Simulation summary

DFT (PBEsol) run on Ti2CAs (#194) finished: bulk resistivity at room temperature = 27 μΩ cm
DFT (r2SCAN) run on ordered Ba0.5Sr0.5Al2O4 (#162) finished: mean atomic volume = 14 A^3/atom
DFT (PBEsol) run on Be2Si2P3Bi (#5) (remark: without LO-TO splitting) finished: top zone-centre optical mode = 589 cm⁻¹
AM05 run on ordered Cs0.6Li0.4I (#44) (remark: doubtful: it relaxed to a cell whose proportions differ from the given one's by over 8%) finished: E_form = -1.6 eV/atom
optB88-vdW run on C11b Cr2Al (#139), +1.6% biaxial strain in the (110) plane, other dimensions held finished: density of electronic states g(E) within roughly 0.2 eV on either side of the Fermi level = 0.875 states/eV per atom, mean magnitude of the group velocity on the Fermi surface = 2.691 10⁵ m/s, E_strained − E_unstrained = 8.165 meV/atom, mean in-plane stress (negative in compression) = 6.447 GPa
DFT (PBEsol) run on ordered In0.2Ga0.8P0.6Sb0.4 (#160) finished: wavenumber of the lowest-lying optical phonon at the Brillouin zone centre (negative if imaginary) = 36.12 cm⁻¹
DFT (r2SCAN) run on Pb3Si (#51) finished: E_form = 0.3 eV/atom
DFT (r2SCAN) run on TaRh2 (#65) finished: unit-cell parameter a = 3.912 Å, unit-cell parameter b = 11.99 Å, lattice constant c = 3.808 Å, D_calc = 14.38 g cm⁻³, average nearest-neighbour interatomic distance = 2.686 Å, shortest bond length from Ta to its first coordination sphere = 2.653 Å
hybrid DFT (HSE06) run on W2NiPt (Pmmm) finished: E_form = 0.0 eV/atom
DFT (PBEsol) run on ZrAuCu4 (#216), -0.8% biaxial strain in the (111) plane finished: wavenumber of the lowest-lying optical phonon at the Brillouin zone centre (negative if imaginary) = 108.0 cm⁻¹
hybrid DFT (HSE06) run on PtPdCoNi (#74) finished: mean atomic volume = 14 A^3/atom
MACE-MPA-0 (machine-learned potential) run on ordered InSn0.5Ge0.5S2 (#10) finished: B_0 = 56 GPa
mBEEF run on TiMoRu3Co3 (#99) finished: calculated bandgap energy = 0.0 eV
HISS run on BaSe2S (P-421m), -2% uniaxial strain along [100] (remark: without LO-TO splitting) finished: top zone-centre optical mode = 418 cm⁻¹
hybrid DFT (HSE06) run on BaAuCu (#187) finished: c13 = 27.49 GPa, c33 = 52.78 GPa, c44 = 20.88 GPa, Poisson's ratio from the Hill-averaged bulk and shear moduli = 0.307, polycrystalline P-wave velocity = 2.894 km/s, S-wave velocity of the polycrystalline material = 1.527 km/s
DFT (r2SCAN) run on hexagonal-diamond germanium finished: unit-cell parameter a = 3.995 Å, lattice constant c = 6.601 Å, D_calc = 5.286 g cm⁻³, average nearest-neighbour interatomic distance = 2.452 Å, shortest bond length from Ge to its first coordination sphere = 2.452 Å, maximum first-shell bond length around germanium = 2.469 Å [experimental value: Ge (P63/mmc): a = 3.986, c = 6.577 Å (nanostructure, synchrotron X-ray diffraction); Ge (α, Fd-3m): density = 5.32 g/cm³]